HSEsol run on Al5Ir6Si (space group Cmmm) finished: electronic density of states near the Fermi level (within about 0.4 eV) = 0.407 states/eV per atom
rVV10 run on Pt2SnHfS8 (space group P2/m) finished: electronic density of states near the Fermi level (within about 0.4 eV) = 0.200 states/eV per atom, polycrystalline shear modulus in the Voigt-Reuss-Hill approximation = 26.38 GPa, VRH-averaged elastic modulus E = 66.60 GPa, polycrystalline Poisson's ratio ν (Hill average) = 0.262
rSCAN run on PbPtSr (space group P2_13) finished: electronic density of states near the Fermi level (within about 0.4 eV) = 0.489 states/eV per atom
GGA-PBEsol run on CuZnTi (space group P6/mmm) finished: electronic density of states near the Fermi level (within about 0.4 eV) = 0.537 states/eV per atom
LDA run on SnBi5S5 (space group C2/m) finished: electronic density of states near the Fermi level (within about 0.4 eV) = 0.376 states/eV per atom
HSE run on Al3Co2Cu (space group I4/mmm), +2.25% [100]/[001] shear strain finished: electronic density of states near the Fermi level (within about 0.4 eV) = 0.307 states/eV per atom, total energy per atom referenced to zero strain = 2.532 meV/atom, shearing stress (τ) = 3.067 GPa
GGA-PBEsol run on PtCoMg4Ba2 (space group Pm) finished: electronic density of states near the Fermi level (within about 0.4 eV) = 0.761 states/eV per atom, spin polarization near EF = -8.86 %, largest atomic spin magnetic moment = 0.448 Bohr magnetons
r²SCAN run on ordered TiCoSi0.5Ge0.5 (space group Pmc2_1), Pmc21-type order, 25% pairs of dissimilar atoms finished: electronic density of states near the Fermi level (within about 0.4 eV) = 0.707 states/eV per atom
r²SCAN run on ZnSn5Se3Te3 (space group P3m1) finished: electronic density of states near the Fermi level (within about 0.4 eV) = 0.127 states/eV per atom
GGA-PBEsol run on NbPt4S6Se4 (space group P3m1), +2.4% uniaxial strain along [11-20] finished: electronic density of states near the Fermi level (within about 0.4 eV) = 0.244 states/eV per atom
GGA-PBEsol run on Co4BaO7 (space group P6_3/m) (remark: not the ground state) finished: electronic density of states near the Fermi level (within about 0.4 eV) = 0.716 states/eV per atom, spin polarization near EF = -6.40 %, largest atomic spin magnetic moment = 2.070 Bohr magnetons
GGA-PBEsol run on NiLa2O4 (space group Cmce) finished: electronic density of states near the Fermi level (within about 0.4 eV) = 0.269 states/eV per atom, spin polarization near EF = -42.55 %, largest atomic spin magnetic moment = 0.430 Bohr magnetons; vs expt.: ordered moment = 1.7 μB (for Ni, roughly, by neutron diffraction)